First-principles data

Formula	Symmetry	Case	Theory	Result	expt.
ScHfZnCd	P4mm	fixed ScHfZnIn cell	DFT (LDA)	DOS within ~0.2 eV of E_F 0.820 states/eV per atom; average v_F 3.110 10⁵ m/s	-
RbAuSe2	P4/mbm	-	DFT (LDA)	mean atomic volume 27.4 Å³/atom	-
HfNi4	I4/m	-	DFT (r2SCAN)	mean atomic volume 12.3 Å³/atom	-
Ba2Ti3MnAs4O2	Fmmm	-	DFT (PBEsol)	formation energy from the elements -1.49 eV per atom	-
SrTa2S6	P-31m	-	hybrid DFT (HSE06)	calculated energy band gap 2.14 eV	-
CdIn2SiO6	R3	under biaxial strain of +0.75% in the (0001) plane	EV93	average ε_∞ 4.329; directionally averaged long-wavelength refractive index 2.080; linear birefringence (e-ray index minus o-ray index) -0.064	-
Sr2P	R-3m	-	r2SCAN+D3(BJ)	a-axis lattice constant 4.435 angstrom; cell length c 22.10 angstrom; theoretical density 2.729 g/cm³; mean distance to the closest neighbouring atom 3.000 angstrom; mean nearest-neighbour (NN) distance of strontium for a coordination number of 3 3.000 angstrom	-
Ba2PbF6	Immm	-	MS-B86bl	effective mass of electrons 1.03 m_e	-
Ag5Al	P4/mmm	at 6 GPa	r2SCAN+SOC	mean atomic volume 16.1 Å³/atom	-
Ba3P2O2S6	P-3m1	-	DFT (PBEsol)	mean atomic volume 23.6 Å³/atom	-
Zr2N2Te	P63/mmc	under 10 GPa pressure	DFT (PBEsol)	mean atomic volume 15.3 Å³/atom	-
rutile HfO2	-	+2% (001) biaxial strain, out-of-plane dimension fixed	DFT (PBEsol)	calculated minimum direct band gap 3.756 eV	unstrained HfO2 (monoclinic, P21/c): smallest direct gap 5.61 eV (powder, 300 K, diffuse reflectance)